DFT results

B3LYP run on rhombohedral CdCl₂ (cadmium dichloride) (#166) (remark: it relaxed far from the starting structure) finished: unit-cell parameter a = 3.953 angstrom, cell length c = 26.648 angstrom; vs experimental value: a = 3.85, c = 17.46 Å (CdCl2 type)
revTPSS run on Sr(OH)2 (Pnma) finished: unit-cell parameter a = 9.882 angstrom, b = 3.940 angstrom, cell length c = 6.057 angstrom
r²SCAN0 run on Heusler Ru₂TiSi finished: unit-cell parameter a = 5.917 angstrom; vs experimental value: a = 5.96 Å (L2_1, powder, XRD Rietveld refinement)
HSEsol run on monoclinic NiPS₃ (nickel hexathiohypodiphosphate) (#12) finished: unit-cell parameter a = 5.777 angstrom, b = 10.006 angstrom, cell length c = 6.871 angstrom, unit cell parameter beta = 106.66 degrees; vs experimental value: a = 5.808, b = 10.095, c = 6.63 Å (powder X-ray diffraction, on the paper's own axes)